formula & space group & system & lab value & method & remark & average volume per atom [Å^3/atom] \\
\hline
ZrNb2Si2C5 & R3m & - & - & r2SCAN+SOC & - & 13.1 \\
ordered Hg$_{0.5}$Zn$_{0.5}$S$_{0.5}$Se$_{0.5}$ & No. 160 & (0001) plane strained biaxially by -0.5% & - & r2SCANh & - & 24.0 \\
Cs2AgIrCl6 & P-3m1 & - & - & PBEsol & - & 29.1 \\
ordered Cd$_{0.25}$Hg$_{0.5}$Mg$_{0.25}$Te & No. 82 & - & - & MACE-MPA-0 (machine-learned potential) & - & 36.4 \\
GeSb$_2$Se$_2$Te$_2$ & No. 166 & - & - & PBEsol & - & 26.3 \\
CuGe$_2$Ta & No. 123 & - & - & PBEsol & - & 15.0 \\
ordered Cd$_{0.2}$Zn$_{0.8}$Se$_{0.4}$Te$_{0.6}$ & No. 160 & uniaxially strained by +2% along [1$\bar{1}$00] & - & HSE06 & - & 28.0 \\
SeS2 & C2 & +0.5% uniaxial strain along [010] & - & rev-vdW-DF2 & doubtful: it relaxed to a cell whose proportions differ from the given one's by over 8% & 24.4 \\
Mg$_2$Pd$_2$Sc & No. 164 & - & - & SCAN+rVV10 & - & 19.0 \\
Pt$_5$Rh & No. 10 & - & - & HSE06 & - & 14.9 \\
LaPt$_2$ScZn & No. 119 & (001) plane strained biaxially by +3% & - & AM05 & - & 20.8 \\
Pd$_2$Zn$_3$Zr & No. 99 & - & - & HSE06 & - & 15.8 \\
Sc2In2AlN5 & R3m & - & - & r2SCAN+D3(BJ)-ATM & - & 11.2 \\
AlInN$_3$Sc & No. 156 & - & - & r2SCAN & - & 10.8 \\
GaS & R3m & - & GaS (P63/mmc): volume = 21.57 Å³/atom (diffraction) & PBEsol+D3(BJ) & - & 20.2 \\
Cd$_3$HgSe$_6$Zn$_2$ & No. 156 & - & - & r2SCAN & - & 26.8 \\